At the LDA level, a 2D sheet of SnP2S6 (R3) (2 layers) shows an E_vac − E_CBM of 5.29 eV.
According to PBE, the (001) surface of ScAlO3 perovskite (Pnma) (9.9 Å film) has an E_vac − E_CBM of 2.82 eV.
At the HSE06 level, the MnHgSeTe(11-20) surface (P3m1) (8.8 Å film) (remark: not the ground state; doubtful: this k-mesh is coarse for a metal) shows an E_vac − E_CBM of 4.21 eV.
At the PBE level, the TiSiC2(11-20) surface (P3m1) (6.4 Å film) shows an E_vac − E_CBM of 3.45 eV.
According to PBEsol, the (11-20) surface of Al2O3 (R3m) (7.5 Å film) has an E_vac − E_CBM of 3.49 eV. In the lab, Al2O3 (phase not stated) shows an electron affinity of 1.35 eV.
At the RPBE+D3 level, a (110)-cut slab of InP (indium phosphide) (about 8 Å thick) shows an E_vac − E_CBM of 3.76 eV.
At the HSE06@PBE level, the (110) facet of Na2Te (sodium telluride) (Fm-3m) (15.5 Å film) shows an E_vac − E_CBM of 2.46 eV.
According to LDA, the zinc-blende ZnS(110) surface (F-43m) (15.1 Å film) has an E_vac − E_CBM of 3.87 eV. When it is measured, the electron affinity is 3.8 eV ((110) face, photoemission ionisation energy minus band gap).
At the HSE06@PBE level, the (100) facet of HfO2 (hafnia) (Pca2_1) (10.4 Å film) shows an E_vac − E_CBM of 2.43 eV. When HfO2 (phase not stated) is measured, the electron affinity is 2.7 eV.
At the PBEsol level, the (11-20) surface of Pb2SnS2Te (P3m1) (8.7 Å film) shows an E_vac − E_CBM of 3.43 eV.
According to rSCAN, the GaAlAsSb(11-20) surface (R3m) (8.4 Å film) has an E_vac − E_CBM of 4.12 eV.
According to r2SCAN+D3(BJ), a (001)-cut slab of Na2CuInP2 (about 7 Å thick, with Li for the outermost Na) has an E_vac − E_CBM of 2.55 eV.